First-principles data

DFT-HSE06 gives BaSbO₃ (Fm3̄m) a calculated least direct gap of 2.70 eV. As measured, it has a smallest direct gap of 2.54 eV (breathing-distorted cubic perovskite, powder, 300 K, diffuse reflectance spectroscopy).